DFT results

Formula & Space group & Case & Theory & Remark & Result & observed \\
\hline
SnGeSi4 (100) surface & I-4m2 & 6.0 Å film, hydrogen-capped & HSE06 & - & calculated min. direct gap 1.704 eV; γ (relative to bulk and molecular H2) 0.158 J m⁻² & - \\
Sr4SbAsBr2 & I-4m2 & - & r2SCAN & - & speed of sound (shear waves, polycrystal) 2.092 km/s; Debye temperature derived from elastic moduli 211.3 K & - \\
La2Pd4AgSb3 & P-4m2 & neutral Sb vacancy (4-fold site), 30-atom cell & PBEsol & - & density of states within about 0.4 eV of the Fermi energy 0.532 states/eV per atom & - \\
KNaCu2Te2 & P-3m1 & - & HSE06 & - & calculated widest gap in the density of states around EF 1.603 eV; calculated occupied-unoccupied gap 1.603 eV & - \\
Sr4Zn3Ga & Pmm2 & neutral point defect V_Ga, 32-atom cell & r2SCAN+SOC & - & density of states within about 0.4 eV of the Fermi energy 0.784 states/eV per atom & - \\
Sc5PtPd2 & Fmmm & neutral point defect Pd_Pt, 32-atom cell, from the pure elements & r2SCAN & - & formation enthalpy 1.15 eV & - \\
GeSi2 & P6_3/mmc & point defect Ga_Ge, 1 in 12 & HSE06 & doubtful: it includes the strain energy of another functional's geometry & substitutional energy 0.39 eV & - \\
Ti4Ga2CN & P-3m1 & V substituting for Ti (next to 3 C), 1 in 16 & LDA & doubtful: it includes the strain energy of another functional's geometry & substitutional energy 0.46 eV & - \\
SnSi7Ge8 & Pmm2 & point defect Pb_Si (site 4 of 5), 1 in 14 & B3LYP & - & calculated widest gap in the density of states around EF 1.255 eV; calculated occupied-unoccupied gap 1.255 eV & - \\
Ir2Pt & - & (010)-oriented slab, about 12 Å thick, with Cu for the outermost Ir & r2SCAN & - & calculated band-gap energy 0.00 eV & - \\
BaZn2GaP & I4mm & neutral point defect Ga_Zn, 25-atom cell, from the pure elements & WC & doubtful: it includes the strain energy of another functional's geometry & formation enthalpy -0.01 eV & - \\
Sn3Ge13 & Cm & neutral point defect V_Ge (site 4 of 9), 32-atom cell, Sn-rich & HSE06 & doubtful: it includes the strain energy of another functional's geometry & formation enthalpy 2.94 eV & - \\
SnS (100) surface & I4/m & 16.6 Å film & PBEsol & - & VBM depth below vacuum 5.17 eV & SnS (Pnma): ionisation energy = 4.71 eV (single crystal, (100) face, XPS valence band edge and secondary electron cutoff) \\
SnSi3 & P1 & neutral point defect V_Si (site 4 of 6), 32-atom cell & r2SCAN & - & mean radial shift ⟨Δr⟩ of the defect's first neighbours (negative if inward) -0.282 Å; maximum host-atom displacement 0.912 Å & - \\
NbV3O10 & Pm & - & r2SCAN+rVV10 & doubtful: it includes the strain energy of another functional's geometry & V2O5–Nb2O5 mixing energy (P21/m endmembers as reference) 19.63 meV atom⁻¹ & - \\
Ba2Ta2O7 & Cmcm & point defect Sr_Ba (12-fold site), 1 in 8 & HSE06 & doubtful: it includes the strain energy of another functional's geometry & substitutional energy -0.06 eV & - \\
Zr4Mn & I4/m & - & vdW-DF-C09 & - & density of states within about 0.2 eV of the Fermi energy 1.109 states/eV per atom & - \\
TaAlCu4 & F-43m & - & AM05 & - & density of states within about 0.4 eV of the Fermi energy 0.709 states/eV per atom & - \\
SbAlTe3 & P-1 & point defect Hf_Sb, 1 in 6 & LDA & - & calculated occupied-unoccupied gap 0.000 eV & - \\
beta-Lu2Si2O7 & - & point defect Rh_Si, 1 in 6 & HSE06 & - & calculated widest gap in the density of states around EF 2.588 eV; calculated occupied-unoccupied gap 2.588 eV; M_tot per cell 1 μ_B; largest single-site spin moment (m_max) 0.519 μ_B & undoped Lu2Si2O7 (C2/m): optical gap = 7.15 eV (10 K, exciton peak in synchrotron VUV luminescence excitation) \\
HgIrCl6 & C2 & sheet, 2 layers & rev-vdW-DF2 & - & spin polarization around the Fermi energy -30.55 %; largest single-site spin moment (m_max) 0.401 μ_B & - \\
Al3P2As & Pm & neutral point defect V_As (site 1 of 2), 48-atom cell & PBEsol & - & calculated widest gap in the density of states around EF 0.826 eV; calculated occupied-unoccupied gap 0.076 eV & - \\
Pd6Ga6Al2Cd & R-3 & - & optPBE-vdW & doubtful & density of states within about 0.4 eV of the Fermi energy 0.295 states/eV per atom & - \\
Ca6Al2O & C2/m & neutral point defect O_i, 36-atom cell & LDA & - & density of states within about 0.4 eV of the Fermi energy 0.679 states/eV per atom & - \\